DFT results

chalcostibite CuSbS2 (space group Pnma), +1.5% uniaxial strain along [100] | DFT-PBEsol | theoretical smallest direct gap 0.902 eV; vs experimental value: unstrained CuSbS2 (Pnma): smallest direct gap = 1.6 eV (300 K, optical absorption)
orthorhombic Ge1 O2 Si1 Sr6 (space group Imm2), at a pressure of 0.5 GPa | DFT-HSE06 | theoretical smallest direct gap 0.595 eV
monoclinic Se2 Sr1 (space group C2/c) | DFT-PBEsol | theoretical smallest direct gap 0.538 eV
triclinic ordered Si0.5Ge0.5O2 (space group P1), under biaxial strain of +1% in the (100) plane, other dimensions fixed | r2SCANh | theoretical smallest direct gap 6.149 eV
HP3-silicon disulfide, +1.6% (110) biaxial strain | GLLB-SC | theoretical smallest direct gap 5.543 eV
tetragonal B2 Ga1 In1 N4 (space group I-42m) | DD-RSH-CAM | theoretical smallest direct gap 3.705 eV
MoO3-II (space group P21/m), +4.5% biaxial strain in the (001) plane, other dimensions held | HISS | theoretical smallest direct gap 5.290 eV; vs experimental value: MoO3 (orthorhombic alpha-MoO3, Pnma): smallest direct gap = 3.2 eV (nanostructure, diffuse reflectance spectroscopy)
rhombohedral Cd3 S1 Te3 Zn1 (space group R3m), under biaxial strain of +3% in the (11-20) plane, other dimensions fixed | DFT-r2SCAN | theoretical smallest direct gap 0.510 eV
tetragonal Cd2 Hg2 S5 Zn1 (space group I-4m2) | DFT-HSE06 | theoretical smallest direct gap 1.508 eV
cubic Br3 Ca3 P1 (space group Pm-3m), -1.5% [001] uniaxial strain | HSEsol | theoretical smallest direct gap 2.445 eV
orthorhombic hafnium oxide (space group Pca21) | DFT-r2SCAN | theoretical smallest direct gap 5.164 eV; vs experimental value: HfO2 (phase not stated): smallest direct gap = 5.9 eV
rhombohedral barium titanate, -2.4% [1-100] uniaxial strain | ωB97X | theoretical smallest direct gap 8.967 eV; vs experimental value: unstrained BaTiO3 (tetragonal, P4mm): smallest direct gap = 3.05 eV (single crystal, 298 K, from k^2 extrapolation, optical absorption edge)
monoclinic Ag2 Bi1 Sb1 Se4 (space group P2/m) | SCAN0 | theoretical smallest direct gap 1.793 eV
monoclinic C1 Ge1 Si6 Sn4 (space group C2), under biaxial strain of +2.4% in the (001) plane, other dimensions fixed | HISS (remark: doubtful) | theoretical smallest direct gap 0.368 eV
orthorhombic strontium peroxide (space group Immm), at a pressure of 10 GPa | DFT-HSE06 | theoretical smallest direct gap 4.541 eV
monoclinic bismuth selenide (space group P21/m) | HLE17 | theoretical smallest direct gap 1.310 eV; vs experimental value: Bi2Se3 (rhombohedral alpha, R-3m): band gap = 0.35 eV